Simulation summary

K2PdBr4 in P4/mmm, No. 123 by HSE06@PBE -> calculated energy gap 2.58 eV [observed: optical gap = 1.82 eV (single crystal, 8 K, optical absorption)]
argutite (GeO2) by HSE -> calculated lowest direct bandgap 3.688 eV [observed: band gap = 4.68 eV (rutile, 10 K, optical absorption)]
MnP-type IrSi by GGA-PBE -> DOS near E_F (about ±0.2 eV) 0.376 states/eV per atom
Sb2SSeI2 in Pmn2_1, No. 31, under uniaxial strain of +2.4% in the [010] direction, other dimensions fixed by PBE+D3(BJ) -> strain-induced change in total energy 1.615 meV/atom, stress along the uniaxial loading direction (positive for tension) 0.727 GPa
TlCl in Pm-3m, No. 221 by MS2 -> electron effective mass 0.23 m_e [observed: electron mass = 0.56 m_e (CsCl structure, polaron mass, R point)]
HfSiO4 in Pc by GGA-PBE -> mean atomic volume 9.9 Å³/atom [observed: HfSiO4 (I41/amd): volume = 10.73 Å³/atom (diffraction)]
HCdOCl in P6_3mc, No. 186, [11-20] axis strained uniaxially by +1.2% by PBE0@PBE -> calculated lowest direct bandgap 4.585 eV
TiNbS4 in P21/c by GGA-PBEsol -> D_calc 4.021 g/cc, average nearest-neighbor distance ⟨d_NN⟩ 2.380 Å, lattice constant a 6.372 Å, b-axis lattice constant 6.156 Å, c-axis length 6.376 Å, conventional unit cell angle β 117.3 degrees